Calculated properties

PBE+U predicts that Fe2Al2As2O9 (#55) has a volume per atom of 12.8 A^3/atom.
PBE+D3(BJ) gives GaB5N4P2 (#8) (at 0.5 GPa) a volume per atom of 12.1 A^3/atom.
In experiments on NaO3Br (P213), the volume is 15.09 Å³/atom (diffraction). GGA-PBEsol predicts that NaO3Br (P213) has a volume per atom of 14.9 A^3/atom.
PET-MAD-S 1.6 (machine-learned potential) gives BiNb2Ge2Sb (P4mm) a volume per atom of 19.8 A^3/atom.
GGA-PBE predicts that Pb3Ti2SnO9 (#8) (-2% uniaxial strain along [001]) has a volume per atom of 14.4 A^3/atom.
r²SCAN gives Mn6IrNi (#187) a volume per atom of 10.9 A^3/atom.
PET-MAD-S 1.6 (machine-learned potential) gives In4O4SSe (Pmmm) (+2% biaxial strain in the (001) plane) a volume per atom of 17.8 A^3/atom.
GGA-PBEsol predicts that TaPO (#14) (remark: doubtful: it relaxed to a cell whose proportions differ from the given one's by over 8%) has a volume per atom of 14.0 A^3/atom.
Experimentally, unstrained LaCuOS (P4/nmm) has a volume of 17.00 Å³/atom (diffraction). GGA-PBEsol predicts that LaCuOS (P4/nmm) (+3% uniaxial strain along [110]) has a volume per atom of 16.4 A^3/atom.
GGA-PBE predicts that Ti2Pt2SiGe (P-4m2) (-2.4% uniaxial strain along [100]) has a volume per atom of 17.4 A^3/atom.
r²SCAN gives ordered GaP0.25As0.25Sb0.5 (#6) (+1.2% uniaxial strain along [100]) a volume per atom of 25.1 A^3/atom.
Experiment gives HfO2 (P21/c) at ambient pressure a volume of 11.53 Å³/atom (diffraction). MACE-MPA-0 (machine-learned potential) gives hafnium dioxide (#60) (at 6 GPa) a volume per atom of 12.0 A^3/atom.
DFT-LDA predicts that Ni4PtGe3 (#6) has a volume per atom of 12.5 A^3/atom.
MACE-MPA-0 (machine-learned potential) predicts that W2VCrN4 (#25) (+2% uniaxial strain along [100]) has a volume per atom of 9.4 A^3/atom.
Experiment gives SbO2 (C2/c) a volume of 12.66 Å³/atom (diffraction). r²SCAN predicts that β-antimony(III,V) oxide (#15) has a volume per atom of 12.8 A^3/atom.
SevenNet-l3i5 (machine-learned potential) gives Ge9Sn2Si (#8) (+1.5% uniaxial strain along [001]) a volume per atom of 25.3 A^3/atom.
Experimentally, Ga2Cu (P4/mmm) has a volume of 15.59 Å³/atom (diffraction). PET-OMat-S (machine-learned potential) gives Ga2Cu (#123) a volume per atom of 17.0 A^3/atom.
GGA-PBE gives Mg2OsH6 (Fm-3m) a volume per atom of 8.2 A^3/atom.
GGA-PBEsol gives PdNiGeSi (#31) a volume per atom of 13.9 A^3/atom.
In experiments on Ni (Fm-3m), the volume is 10.94 Å³/atom (diffraction). PET-OMat-S (machine-learned potential) predicts that nickel has a volume per atom of 10.8 A^3/atom.
GGA-PBE gives Pr2Fe2Pt6P (#38) a volume per atom of 18.1 A^3/atom.
PET-OMat-S (machine-learned potential) predicts that Ga3NPAs (P3m1) has a volume per atom of 18.6 A^3/atom.
GGA-PBEsol gives TiVCN (#123) (+1% uniaxial strain along [001]) a volume per atom of 9.2 A^3/atom.
r²SCAN predicts that ordered NiSn0.25Si0.75 (#146) has a volume per atom of 12.5 A^3/atom.